compound & space group & case & theory & remark & result & observed \\
\hline
Ti$_3$Nb$_2$N$_5$ & R-3m, rhombohedral & - & MACE-MPA-0 (machine-learned potential) & - & elastic constant C44 196.9 GPa; Poisson's ratio (Hill average) 0.283; longitudinal speed of sound in a polycrystal 8.376 km/s; transverse speed of sound in a polycrystal 4.609 km/s; elastic Debye temperature 708.5 K & - \\
KLaHf$_2$O$_6$ & Pmm2, orthorhombic & - & PBE & - & volume 14.1 Å³ per atom & - \\
NiFe & Pm-3m, cubic & - & SCAN & - & net moment 1.89 μB per atom & Fe0.5Ni0.5 (alloy, Fm-3m): saturation moment per atom = 1.56 μB (single crystal, 300 K, disordered, volume magnetization) \\
Pb$_3$ZrTi$_2$O$_9$ & Pm, monoclinic & (010) biaxial strain, ε = +0.8% & PBE & - & lattice constant a 6.131 Å; lattice constant b 3.924 Å; lattice constant c 9.190 Å; density 7.264 g/cm³; mean distance to the nearest neighbour 2.022 Å; shortest distance from O to its first shell of neighbours 1.739 Å & - \\
thiospinel CuV$_2$S$_4$ & - & 1.5 GPa & HSE06 & - & net moment 0.43 μB per atom & - \\
rock-salt MgS & - & ε$_{biax}$ = +2% in the (001) plane, all other strains zero & PBEsol & - & hole mass (harmonic mean over directions) 0.482 m_e; energy relative to the unstrained cell 7.687 meV/atom; mean in-plane stress, positive in tension 3.433 GPa & - \\
Zn2HfSnO6 & R3 & - & SevenNet-l3i5+D3(BJ) (machine-learned potential) & - & bulk modulus 172 GPa & - \\
Sc3AlN4 & R-3m & -1.6% uniaxial strain along [0001] & PBEsol & - & mean transverse strain 0.297 % & - \\
MgZnPI & P3m1, trigonal & - & PET-OMat-S (machine-learned potential) & - & lowest optical phonon at the zone centre (negative if imaginary) 50.83 cm⁻¹ & - \\
ordered GaSb$_{0.25}$As$_{0.75}$ & P-43m, cubic & - & GFN1-xTB (tight binding) & - & Vickers hardness (empirical estimate) 3.806 GPa; longitudinal speed of sound in a polycrystal 4.205 km/s; transverse speed of sound in a polycrystal 2.219 km/s; elastic Debye temperature 251.4 K & - \\
CaCN$_2$ & R-3m, rhombohedral & - & PBE & - & lowest optical phonon at the zone centre (negative if imaginary) 236.5 cm⁻¹; mean electronic relative permittivity 3.346; long-wavelength refractive index (mean over directions) 1.829; birefringence (extraordinary less ordinary index) 0.501 & - \\
SnSi2 & Fm-3m & - & PBE & - & volume 23.6 Å³ per atom & - \\
PrCuO2 & R-3m & - & PET-OMat-S (machine-learned potential) & - & volume 17.8 Å³ per atom & volume = 17.34 Å³/atom (diffraction) \\
Au$_2$CuIn & P4/mmm, tetragonal & (001) biaxial strain, ε = +2% & PBE & - & volume 17.7 Å³ per atom & - \\
2H-AlN & - & (10-10) biaxial strain, ε = +0.5% & PBE & - & hole mass (harmonic mean over directions) 0.652 m_e; energy relative to the unstrained cell 0.612 meV/atom; mean in-plane stress, positive in tension 1.956 GPa & - \\
Si2CGe & I-42d & +2% biaxial strain in the (001) plane & PET-MAD-S 1.6+D3(BJ) (machine-learned potential) & - & lowest optical phonon at the zone centre (negative if imaginary) 164.9 cm⁻¹ & - \\
ordered SrZr$_{0.5}$Ti$_{0.5}$O$_3$ & Fm-3m, cubic & (111) biaxial strain, ε = +1% & r²SCAN & - & energy relative to the unstrained cell 2.435 meV/atom; mean in-plane stress, positive in tension 3.220 GPa & - \\
β-Ge$_3$N$_4$ & P6$_3$/m, hexagonal & input structure in space group P63/m & PBEsol & - & volume 12.4 Å³ per atom & - \\
Cs$_2$Te$_3$ & Cmc2$_1$, orthorhombic & - & PBEsol & - & hole mass (harmonic mean over directions) 0.551 m_e & - \\
GaIn2As3 & Cmcm & at 4 GPa & PBEsol & - & longest distance from In to its first shell of neighbours 2.755 Å; change in volume -7.449 % & - \\
GeS & - & freestanding sheet & WC & - & calculated band gap 1.28 eV & - \\
TaNbMo$_3$ & R3m, rhombohedral & +3.6% uniaxial strain parallel to [1-100] & PBE+SOC & - & calculated band gap 0.00 eV & - \\
In2Ga2P2SbAs & P1 & - & r²SCAN & doubtful: the gap is so narrow that the bands may be inverted & hole mass (harmonic mean over directions) 0.113 m_e & - \\
ordered W$_{0.5}$Mo$_{0.5}$SeTe & P-6m2, hexagonal & (0001) biaxial strain, ε = +1.2% & PBEsol0 & - & calculated smallest direct gap 1.835 eV & - \\